Calculated properties

At the DFT-r2SCAN level, Ta3W2 in I4/mmm shows a calculated band gap of 0.00 eV. According to HSEsol, rhombohedral BaTiO3 has a calculated band gap of 3.86 eV. Experiment gives BaTiO3 (P4mm) a band gap of 3.15 eV. According to DFT-HSE06, Rb2MgGeTe4 in I-42m has a calculated band gap of 1.60 eV. According to r2SCANh, ordered Ba0.125Ca0.875Ge2O5 in Cm has a calculated band gap of 4.45 eV. According to DFT-HSE06, monoclinic GaAlO3 has a calculated band gap of 5.19 eV. Experiment gives GaAlO3 (alloy, R-3c) a band gap of 6.45 eV (film, XPS energy-loss onset). According to DFT-HSE06, AuTi7(CO3)16 in P-1 has a calculated band gap of 1.54 eV. According to DD-r2SCANH with spin-orbit coupling, Lu3AlO6 in R-3 has a calculated band gap of 7.34 eV. At the DFT-HSE06 level, tetragonal Sr2CaWO6 shows a calculated band gap of 4.56 eV. In experiments on Sr2CaWO6 (P21/c), the band gap is 3.6 eV (powder, diffuse reflectance). At the HSEsol level, Cd8Zn7BeTe12Se4 in P1 shows a calculated band gap of 1.78 eV. According to DFT-HSE06, Cu2InGaTe2Se2 in C2 has a calculated band gap of 0.98 eV. According to DFT-r2SCAN, Ni7Ir3 in C2/m has a calculated band gap of 0.00 eV. At the DFT-HSE06 level, BaSn2O2(OH)2 in P2_1/m shows a calculated band gap of 2.65 eV. At the DFT-HSE06 level, Tl3InS2 in C2/m shows a calculated band gap of 0.00 eV. According to DFT-HSE06, Cs2SnGe3O9 in P6_3/m has a calculated band gap of 4.68 eV. At the DFT-HSE06 level, Ag16Cd7TiSi8O32 in P1 shows a calculated band gap of 0.98 eV. According to DFT-HSE06, TbBi2O4Br in P4/mmm (remark: 4f levels left out) has a calculated band gap of 2.24 eV. At the DFT-HSE06 level, CsAg3Te2 in C2/m shows a calculated band gap of 1.08 eV. According to DFT-HSE06, Ag7Mg(P2O7)4 in C2 has a calculated band gap of 1.99 eV. At the DFT-HSE06 level, SrAg2GeSe4 in I222 shows a calculated band gap of 0.78 eV. At the DFT-HSE06 level, SrZnF4 in I41/a shows a calculated band gap of 7.61 eV. According to r2SCAN+U+rVV10, beta-BiFeO3 has a calculated band gap of 2.21 eV. At the DFT-r2SCAN level, AgIrS2 in R-3m shows a calculated band gap of 1.08 eV. According to DD-r2SCANH with spin-orbit coupling, In2Si2O7 in C2/m has a calculated band gap of 6.38 eV. According to DFT-HSE06, Y16Hf15SiO56 in R-3m has a calculated band gap of 4.68 eV. At the r2SCAN+rVV10 level, Dy3AsSe2 in Immm (remark: 4f levels left out) shows a calculated band gap of 0.00 eV. At the DFT-r2SCAN level, CoBe3 in I4/mmm shows a calculated band gap of 0.00 eV. According to HSEsol, RhZn8GaSi6Sb16 in I-4 (without spin polarization) has a calculated band gap of 0.23 eV. According to DFT-HSE06, AgMg2AlSe4 in I-42m has a calculated band gap of 2.86 eV. According to G0W0 with spin-orbit coupling, ordered W0.5Mo0.5O3 in Amm2 has a calculated band gap of 2.93 eV. According to DFT-HSE06, TlCu2TaS4 in Ama2 has a calculated band gap of 2.75 eV. According to DFT-HSE06, CaSb2Te4 in R-3m has a calculated band gap of 0.88 eV. At the DFT-HSE06 level, Sc2Ti2O7 in Fd-3m shows a calculated band gap of 4.05 eV.